Calculations on NaBiTe₂ (sodium bismuth telluride) (space group R3m) with HSE06 yield a computed band gap of 1.34 eV. Calculations on CaAlGaSe₄ (calcium aluminum gallium selenide) (space group Ama2) with r2SCAN yield an average electron effective mass of 0.46 m_e. Calculations on PbZn3STe3 (space group R3m) (on the lattice of HgZn3STe3) with MACE-MPA-0 (machine-learned potential) (remark: without LO-TO splitting) yield a highest Γ-point phonon frequency of 288 1/cm. With LDA, we obtain for HfVTi₂N₄ (hafnium vanadium titanium nitride) (space group I4/mmm) (remark: not the ground state; doubtful: it includes the strain energy of another functional's geometry) an E_f of -1.90 eV per atom. Calculations on Ge₂AsPSe₂ (space group P1̄) with HSE06+D3(BJ) yield an E_f of -0.12 eV per atom. Calculations on CsRb₂AuF₄ (cesium rubidium gold fluoride) (space group Imm2) with PBEsol (remark: doubtful) yield a mean clamped-ion dielectric constant of 2.791 and a static refractive index n(0) averaged over directions of 1.671. With r2SCAN, we obtain for CdAlAsS (space group R3m) a compression modulus of 68 GPa. With r2SCAN+rVV10, we obtain for CaTl2Br4 (space group C2/m) (remark: doubtful: it relaxed to a cell whose proportions differ from the given one's by over 8%) an E_f of -1.71 eV per atom. With PBEsol, we obtain for Ga₄PN₃ (space group R3m) an E_f of -0.34 eV per atom. With HSE06, we obtain for Ca5B3O9F (space group Cm) (+1.5% uniaxial strain along [010]) a computed band gap of 6.04 eV. Calculations on LuCuO₂ (lutetium copper oxide) (space group P6₃/mmc) ((101̄0)-plane biaxial strain: -1.5%) with r2SCAN+D3(BJ)-ATM yield an average volume per atom of 14.1 Å3/atom. With r2SCAN+SOC, we obtain for Tl3VS4 (space group I-43m) an average volume per atom of 27.1 Å3/atom. In experiments on it, the volume is 26.41 Å³/atom (diffraction). Calculations on ScAgS2 (space group P-3m1) with r2SCAN yield an average electron effective mass of 0.54 m_e. With HSE06, we obtain for VNb intermetallic (space group Fd3̄m) (at the lattice parameters of TaNb) (remark: doubtful) a net spin moment of 0.85 μ_B/atom. Calculations on cubic Laves phase NaPt₂ with PBEsol yield an E_f of -0.29 eV per atom. Calculations on YSeCl (space group F4̄3m) with HSE06 yield an energy at which optical absorption first reaches 10 per micrometre of 4.163 eV, a R(589 nm) of 16.29 %, an index of refraction at 589 nm of 2.353, an extinction coefficient at 589 nm of 0.000, an index of refraction at 193 nm of 2.175 and an extinction coefficient at 193 nm of 1.697. Calculations on TiMo₂Nb₃C₃ (titanium molybdenum niobium carbide) (space group R3) with MACE-MPA-0 (machine-learned potential) yield an average volume per atom of 13.2 Å3/atom. Calculations on In₂Al₅As₆Sb (space group R3m) with sX-LDA (remark: doubtful: the gap is so narrow that the bands may be crossed or inverted) yield a computed band gap of 0.03 eV. Calculations on Nb₂PdNiZn₂In₂ (space group P4̄m2) with MACE-MPA-0 (machine-learned potential) (remark: doubtful: it relaxed to a cell whose proportions differ from the given one's by over 8%) yield an E_f of -0.03 eV per atom. With GAM, we obtain for MgCd₃SeTe₃ (space group R3m) an average electron effective mass of 0.08 m_e. With r2SCAN, we obtain for Ca₂AuP (calcium gold phosphide) (space group Fm3̄m) a hole conductivity effective mass (directional harmonic mean) of 0.109 m_e. With LDA, we obtain for MgO (magnesium oxide) ([001] axis strained uniaxially by -2%) an average volume per atom of 8.9 Å3/atom. When unstrained MgO (Fm-3m) is measured, the volume is 9.34 Å³/atom (diffraction). With PBEsol, we obtain for KNa₂H₃ (potassium sodium hydride) (space group Immm) (remark: doubtful) a hole conductivity effective mass (directional harmonic mean) of 1.743 m_e. Calculations on ZnIn₂GeO₆ (space group P3̄m1) (at the lattice parameters of ZnGa₂GeO₆) with r2SCAN+D3(BJ) yield a computed band gap of 0.21 eV.